Simulation summary

[GW (G₀W₀@PBE)] BN (boron nitride) (P-6m2, No. 187): calculated band gap = 6.1 eV; vs experiment: optical gap = 6.04 eV (deep-UV cryogenic micro-photoluminescence of the exciton)
[PBEsol] ordered VSn0.75Ge0.25H (P-6m2, No. 187): calculated band gap = 0.0 eV
[LDA] AuCu3Sn4 (C2/m, No. 12), (010) surface, film thickness 6.4 Å: calculated band gap = 0.0 eV
[rev-vdW-DF2] SeTeTi (P3m1, No. 156): calculated band gap = 0.0 eV
[PBE+D3(BJ)] SnNbVS6 (Cm): calculated band gap = 0.0 eV
[HSEsol] MoSn2 (P6222, No. 180), (0001) surface, film thickness 4.9 Å: calculated band gap = 0.0 eV
[r2SCAN] zinc-blende Si0.5Ge0.5: calculated band gap = 0.8 eV; vs experiment: Si0.5Ge0.5 (alloy, amorphous): optical gap = 1.43 eV (film, hydrogenated a-Si,Ge:H, about 50 at.% Ge, magnetron sputtered, Tauc plot)
[MS2] ordered Sn0.5Ge0.5HfO3, 2D sheet: calculated band gap = 3.3 eV